DFT results

- Zn$_2$CoMnO$_4$ (zinc cobalt manganese oxide) (space group Pm): r²SCAN+U+rVV10 (remark: the magnetic order is undecided) magnetization M 0.25 Bohr magnetons per atom
- LaPS$_4$Th$_2$ (space group P2$_1$/c): r²SCAN+rVV10 mass density 6.69 g/cm³, cohesive energy (E$_{coh}$) 6.34 eV per atom
- thallium tetrafluoroaluminate (space group I4/mcm): r²SCAN+rVV10 magnetization M 0.00 Bohr magnetons per atom
- LiBiO$_2$ (lithium bismuth oxide) (space group Fdd2): r²SCAN+rVV10 formation energy per atom -1.49 eV per atom
- Ta$_4$AlGe (tantalum aluminum germanide) (space group P4/nbm): PBE magnetization M 0.00 Bohr magnetons per atom
- Pd$_2$Cu intermetallic (space group Immm): r²SCAN V/N 13.9 A^3/atom
- K$_2$Ca(OH)$_2$Se·6H$_2$O (space group P4mm): r²SCAN+rVV10 calculated direct gap E$_g$^dir 3.24 eV
- SrHfTe$_3$ (strontium hafnium telluride) (space group Pnma): r²SCAN+rVV10 magnetization M 0.00 Bohr magnetons per atom
- KCu$_2$F$_6$ (potassium copper fluoride) (space group I4$_1$/amd): r²SCAN V/N 14.2 A^3/atom
- nickel nitride (space group R$\bar{3}$c): r²SCAN mass density 8.16 g/cm³, cohesive energy (E$_{coh}$) 4.65 eV per atom, DOS at the Fermi level 0.436 per eV per atom; vs measured: Ni3N (P6322): density 7.91 g/cm³ (X-ray)
- antifluorite beryllium carbide: PBE V/N 6.8 A^3/atom; vs measured: volume 6.77 Å³/atom (diffraction)
- Ba2HfZrO6 (space group Fm-3m), species: BaO: r²SCAN energy to give off solid BaO 1.24 eV per formula unit of BaO, mass of BaO liberated in step 1 per unit mass of starting material 23.9 %